DFT results

crystal  symmetry  method  result  expt.
BiF3  Pnma  r2SCAN  elastic constant (C11) 137 GPa; elastic constant (C12) 79.3 GPa; elastic constant (C13) 47.7 GPa; elastic constant (C22) 195 GPa; elastic constant (C23) 55.0 GPa; elastic constant (C33) 42.5 GPa  -
ordered Hf2.5Zr0.5Ru2  P4/mmm, tetragonal  r2SCAN  states at Fermi level with spin-orbit coupling 0.41 per eV per atom; cohesive energy with spin-orbit coupling 6.69 eV/atom  -
BaCu2Se2  P-3m1  HSE06  theoretical least direct gap 1.61 eV; theoretical band gap with spin-orbit coupling 1.57 eV  BaCu2Se2 (Pnma): band gap = 1.8 eV (powder, 295 K, diffuse reflectance), band gap = 1.63 eV (diffuse reflectance)
SrCuP2  Fmm2  r2SCAN  mean Bader charge (Sr) 1.42 e; mean Bader charge (Cu) 0.25 e; mean Bader charge (P) -0.83 e  -
Ca2Al2Sn2O9  Pbcn, orthorhombic  r2SCAN  shear modulus 67.4 GPa; Young's modulus 173 GPa; Poisson ratio 0.28; density 4.64 g/cm³; hydrostatic bulk modulus 131 GPa; universal anisotropy index 0.51  -
CsSm2Ag3Te5  Cmcm, orthorhombic  r2SCAN+rVV10 shifted to the HSE06 gap  refractive index at long wavelengths 2.91; electronic permittivity 8.49; refractive index at 589 nm 3.67; birefringence at long wavelengths 0.175; birefringence at 589 nm 0.201; onset of direct absorption at 1 per μm 2.04 eV  -
Mg2ZrN2  P-3m1, trigonal  r2SCAN+rVV10  mean Bader charge (Mg) 1.03 e; mean Bader charge (Zr) 2.21 e; mean Bader charge (N) -2.14 e  -
KMnBi  P4/nmm, tetragonal  r2SCAN+rVV10  bulk modulus 25 GPa  -
Sr3PdAu2  Cmmm, orthorhombic  r2SCAN  volume 26.8 Å³ per atom  -
Zr2CoRhBi2  Pm  HSE06  theoretical band gap 1.04 eV  -
CaAl2Si6O16  P1, triclinic  r2SCAN with spin–orbit coupling  r2SCAN gap with the coupling 5.26 eV  -
Rb2MnSc2Te6  C2/m, monoclinic  r2SCAN+rVV10  site moments (Mn) 3.70 μB  -